Calculated properties

Formula & Space group & System & lab value & Method & Remark & Electron affinity [eV] \\
\hline
SrMg2I6 & - & Br substituting for I (next to 2 Mg and 1 Sr) in a sheet, 1 in 18 & - & HSE & - & 2.61 \\
cubic NiSeS & P2$_1$3, #198 & (001) face, 5.7-Å-thick slab & - & GGA-PBEsol & - & 5.04 \\
cubic thallium astatide & Fm$\bar{3}$m, #225 & (001) face, 10.5-Å-thick slab & - & GGA-PBEsol & - & 3.35 \\
Cd2HgS2Te & Imm2 & (100) surface, 12.9 Å film & - & MGGAC & - & 4.11 \\
HgZn4Te5 & Imm2 & (100) surface, 8.7 Å film & - & SG4 & - & 3.57 \\
MgMn2O8 & - & Re substituting for Mn in a sheet, 1 in 6 & - & PBEsol+U & doubtful & 6.38 \\
GaS & Pnnm & (001) surface, 10.9 Å film & - & HISS & - & 3.73 \\
Mg2C & Fm-3m & (111) surface, 15.7 Å film & - & HSE12s & - & 1.83 \\
monoclinic magnesium cadmium zinc oxide (Mg$_2$CdZnO$_4$) & Cm, #8 & (010) face, 6.7-Å-thick slab & - & DFT-LDA & - & 4.08 \\
orthorhombic strontium peroxide & Cmcm, #63 & (100) face, 12.9-Å-thick slab & - & GGA-PBEsol & - & 1.57 \\
CsSnSb & P63mc & (11-20) surface, 6.7 Å film & - & r²SCAN & - & 2.14 \\
lead sesquioxide & - & thin film exposing the (001) face, thickness ≈ 9 Å & - & SCAN+rVV10 & - & 4.44 \\
monoclinic thallium indium sulfide (Tl$_5$InS$_4$) & C2/m, #12 & 2D sheet, 1L & - & r2SCAN+rVV10 & - & 3.80 \\
tetragonal Cs$_2$VOF$_5$ & I4mm, #107 & (100) face, 12.4-Å-thick slab & - & optPBE-vdW & - & 5.10 \\
orthorhombic cadmium telluride & Pnma, #62 & (010) face, 9.5-Å-thick slab & CdTe (F-43m): electron affinity 4.28 eV & HSE & - & 3.32 \\
NaClF2 & R-3m & (10-10) surface, 5.4 Å film & - & HSE & - & 3.72 \\
triclinic CrGe$_2$F$_6$ & P$\bar{1}$, #2 & 2D sheet, layer count 2 & - & HSE & - & 1.75 \\
trigonal HgB$_2$C$_8$N$_8$ & P$\bar{3}$m1, #164 & 2D sheet, 1L & - & HSE06+D3 & - & 4.24 \\
Al2BAs3 & Imm2 & (010) surface, 22.8 Å film & - & r²SCAN & - & 3.94 \\
Ga2S3 & Cmc21 & sheet, 1 layer & - & DFT-LDA & - & 4.79 \\
monoclinic SrPb$_2$O$_2$Cl$_2$ & C2/m, #12 & 2D sheet, layer count 3 & - & HSE & - & 3.00 \\
triclinic LiC$_2$HO$_2$ & P$\bar{1}$, #2 & (110) face, 8.9-Å-thick slab & - & HSE & - & 3.14 \\
thortveitite-type cobalt pyrophosphate & - & (110) face, 5.0-Å-thick slab & - & r²SCAN & - & 4.92 \\
cubic magnesium copper phosphide (MgCuP) & F$\bar{4}$3m, #216 & (110) face, 10.2-Å-thick slab & - & GGA-PBEsol & - & 3.51 \\
monoclinic indium zirconium telluride (In$_2$ZrTe$_3$) & C2/m, #12 & (010) face, 12.8-Å-thick slab & - & r²SCAN & - & 4.35 \\
orthorhombic Mo$_2$S$_3$Se & Pmc2$_1$, #26 & 2D sheet, layer count 2 & - & r2SCAN+D3(BJ) & doubtful & 4.85 \\
monoclinic SnGeBi$_2$Se$_5$ & Cm, #8 & (010) face, 8.7-Å-thick slab & - & HSE & - & 4.20 \\
In5GaAs2Sb4 & C2 & (100) surface, 13.4 Å film & - & GGA-PBEsol & - & 4.37 \\
tetragonal La$_2$NBi & P4/nmm, #129 & (100) face, 4.8-Å-thick slab & - & r²SCAN & - & 2.29 \\
rhombohedral Ca$_2$SCl$_2$ & R$\bar{3}$m, #166 & 2D sheet, layer count 3 & - & sX-LDA & - & 3.29 \\
orthorhombic Mg$_2$GeSiN$_4$ & Pmn2$_1$, #31 & (010) face, 11.4-Å-thick slab & - & r²SCAN & - & 2.12 \\
orthorhombic SrScCuSeTe$_2$ & Cmcm, #63 & (110) face, 11.9-Å-thick slab & - & TM & - & 3.85 \\